formula; case; method; remark; calculated optical gap E_opt [eV]; experiment
marcasite-type OsP2; at the r2SCAN geometry; r2SCAN with independent particles and HSE06's gap, where absorption reaches 1 per μm; by direct transitions alone, 0.40 eV above the indirect gap; 1.81; optical gap = 1.2 eV (at 300 K, by optical reflectance, on a polycrystal)
c-BAs; at the r2SCAN geometry; G0W0 and the Wannier-Mott model, for the lowest exciton, which may be dark or indirect; estimated for the indirect exciton, with the direct one at 4.27 eV, and with the binding by the Wannier–Mott model; 2.05; band gap = 1.82 eV (zincblende)